Simulation summary

| compound | space group | system | functional | remark | result | experimental value |
|---|---|---|---|---|---|---|
| Cd1 Cu1 Pt2 | P4/mmm | NSP calculation | r2SCAN | - | formation energy -0.3 eV/atom | - |
| Cs2CuMnF6 | I4/mmm | - | r2SCAN+U | the magnetic order is undecided | largest atomic moment 4.05 μB; magnetisation 0.28 T; lead of parallel spins over the best other order 0.0 meV per magnetic atom | - |
| F6 Mg2 Sn1 | P$\bar{3}$1m | - | HSE06 | - | computed least direct gap 5.64 eV | - |
| As2 Mg1 Pb2 | R$\bar{3}$m | - | r2SCAN+rVV10 | - | net magnetic moment 0.0 μB/atom | - |
| Al1 Br3 S2 Se4 | P$\bar{1}$ | - | r2SCAN+D4 | - | volume 32 Å³/atom | - |
| Be1 Br3 Na1 | C2 | - | r2SCAN | - | density 3.03 g/cm³; energy above competing phases 32 meV/atom; cohesive energy 3.16 eV/atom | - |
| Mn1 Ni1 Se2 | P$\bar{3}$m1 | - | r2SCAN | - | density 6.33 g/cm³; energy above competing phases 6 meV/atom; cohesive energy 3.87 eV/atom | - |
| Au1 N1 Ti2 Zr1 | P4/mmm | - | r2SCAN | - | net magnetic moment 0.0 μB/atom | - |
| Al8 Rh4 Sc1 | I4/mmm | - | PBE | - | formation energy -0.8 eV/atom | - |
| Ag1 Cl6 Cs2 K1 | Fm$\bar{3}$m | - | r2SCAN+rVV10 | - | largest atomic moment 0.64 μB; magnetisation 0.00 T; lead of parallel spins over the best other order -16 meV per magnetic atom | - |
| Cl1 O3 Se1 Sm1 | Pnma | - | r2SCAN+rVV10 | - | bulk modulus 45 GPa | - |
| As1 Pd1 Y1 | P$\bar{6}$2m | compare: mixture | LDA | - | volume in LDA 18.17 Å³ per atom; formation energy in LDA -1.265 eV per atom | - |
| Cl6 Fe1 Mn2 | P4$_2$/mnm | - | PBE+U | - | net magnetic moment 0.0 μB/atom | - |
| MgCuSi | P4/nmm | - | r2SCAN | - | volume 16 Å³/atom | - |
| Al2 Li1 Pt1 | Fm$\bar{3}$m | compare: elements | RPBE | - | volume in RPBE 14.40 Å³ per atom; formation energy in RPBE -0.802 eV per atom | volume 13.44 Å³/atom (diffraction) |
| Bi2FeCrO6 | R3 | - | r2SCAN+rVV10 | - | net magnetic moment 0.2 μB/atom | - |
| Fe1 Li4 Ni1 Si6 | P$\bar{3}$m1 | NSP calculation | r2SCAN | - | computed band gap 0.0 eV | - |
| Lu1 Ni2 | Imma | - | r2SCAN | - | density 10.44 g/cm³; cohesive energy 4.91 eV/atom; states at Fermi level 0.744 per eV per atom | - |
| Ge1 Zr1 | Pnma | - | PBE | - | computed band gap 0.0 eV | band gap 0 eV (metallic, no gap) |
| Ruddlesden–Popper Ba$_3$Sn$_2$O$_7$ | - | - | HSEsol | - | computed band gap 3.8 eV | - |
| As1 Rh1 S1 | P2$_1$3 | - | HSE06 | - | computed band gap 2.0 eV | As1 Rh1 S1 (phase not stated): band gap 1.2 eV |
| monoclinic Cu$_2$SiS$_3$ | Cc | - | r2SCANh | - | formation energy -0.6 eV/atom | - |
| Mg1 O6 Pt3 | Cmmm | - | r2SCAN | - | density 10.46 g/cm³; energy above competing phases -42 meV/atom; cohesive energy 4.71 eV/atom | - |
| F12 Lu3 Sb1 | P3m1 | - | r2SCAN | - | formation energy -3.8 eV/atom | - |
| Au5 Ga2 V1 | Pmc2$_1$ | - | r2SCAN | - | formation energy -0.1 eV/atom | - |
| Be2 Ca1 N2 | P4/mbm | - | r2SCAN | - | formation energy -1.2 eV/atom | - |
| Ba3 O6 W1 | P2$_1$/c | - | r2SCAN | - | volume 17 Å³/atom | - |
| K2 O12 Sr2 W3 | C2 | - | r2SCAN | - | computed band gap 5.0 eV | - |
| ordered Na$_{0.2}$Li$_{0.8}$I | P3m1 | - | r2SCAN+rVV10 | - | net magnetic moment 0.0 μB/atom | - |
| Co1 S2 Zn1 | I$\bar{4}$2d | - | r2SCAN | - | density 4.15 g/cm³; energy above competing phases 15 meV/atom; cohesive energy 3.76 eV/atom | - |
| L12 MnNi$_3$ | Pm$\bar{3}$m | - | PBE | - | computed band gap 0.0 eV | band gap 0 eV (ordered fcc, metallic, no gap) |
| Ag2 Be1 S2 | Ibam | - | r2SCANh | - | computed band gap 1.4 eV | - |